Calculated properties

crystal; space group; system; theory; remark; electron affinity [eV]; measured
GeBi2Te4; R3m; sheet, 1 layer; rev-vdW-DF2; doubtful; 5.03; -
WSSe; P-3m1; sheet, 2 layers; PBE+D3(BJ); -; 3.41; -
wurtzite InP(11-20) surface; -; 6.3 Å film; HSE06@PBE; -; 3.98; InP (cubic, F-43m): electron affinity = 4.4 eV
In3Al2As5(11-20) surface; R3m; 4.2 Å film; r2SCAN; -; 3.53; -
3R-MoSSe; R3m; sheet, 3 layers; PBE+D3(BJ); doubtful; 3.57; -
SnSSe; C2/m; sheet, 2 layers; PBE+D3(BJ); -; 5.26; -
MgCd4STe4; Cm; (010) surface, 6.9 Å film; PBE; -; 3.81; -
CGeSi4; Imm2; (010) surface, 3.6 Å film; PBE; -; 4.17; -
ScCu2AlO4; C2/m; (010) surface, 7.6 Å film; PBEsol; -; 2.39; -
B3SbAs2; Imm2; (010) surface, 10.5 Å film; HSEsol; -; 4.51; -
In2GaSb3; P3m1; (11-20) surface, 4.5 Å film; AM05; -; 3.54; -
SnGe(0001) surface; R-3m; 7.1 Å film, hydrogen-capped; PBEsol; -; 4.46; -
InGaAl2P4(010) surface; Cm; 9.9 Å film; PBE+D3(BJ); -; 4.37; -
Al3SbAs2(11-20) surface; P3m1; 8.3 Å film; HSE06@PBE; -; 3.91; -
Si2CGe(11-20) surface; P3m1; 6.9 Å film; PBE; -; 4.29; -
B1 PbTe(001) surface; -; 9.8 Å film; PBEsol; -; 3.63; PbTe (Fm-3m): electron affinity = 4.6 eV (photoemission)